Computed values

| Formula | Symmetry | System | Functional | Result | lab value |
|---|---|---|---|---|---|
| zinc-blende ZnSe | F-43m | -1% biaxial strain in the (001) plane | PBEsol | bulk modulus 68 GPa | unstrained ZnSe (F-43m): bulk modulus 62.4 GPa |
| TiTa3 | Cmmm | on the lattice of TiMo3 | PBEsol | mean distance to the nearest neighbour 2.673 Å; mean distance from the Ta site to its 8 nearest neighbours 2.719 Å | - |
| B2 CuPd | - | under uniaxial strain of +2% in the [110] direction | MEAM (force field) | volume 12.8 Å³ per atom | unstrained CuPd (Pm-3m): volume 13.34 Å³/atom (diffraction) |
| cubic SZn | - | - | PBEsol | elastic constant C44 48.38 GPa; Poisson's ratio (Hill average) 0.311; longitudinal speed of sound in a polycrystal 5.463 km/s; transverse speed of sound in a polycrystal 2.859 km/s; elastic Debye temperature 355.9 K | C44 46.13 GPa (single crystal, 300 K), Poisson's ratio 0.28 (multispectral grade), longitudinal speed of sound 5.31 km/s (sphalerite), transverse speed of sound 2.776 km/s (295 K, Voigt-Reuss-Hill average of measured elastic constants), Debye temperature 315 K (cubic, 300 K) |
| CsCl-type ScZn | - | - | LDA | density of states within about 0.4 eV of the Fermi level 0.883 states/eV per atom | - |
| fcc Cu | - | under uniaxial strain of +2% in the [111] direction | r2SCAN | resistivity at 300 K 1.8 μΩ cm | unstrained Cu (fcc, Fm-3m): resistivity 1.75 μΩ cm |
| S4SnZr | I-4 | - | PBEsol | mean electron effective mass 0.67 electron masses | - |
| AlCTiW | P-6m2 | - | PET-OMAD-S (machine-learned potential) | volume 13.2 Å³ per atom | - |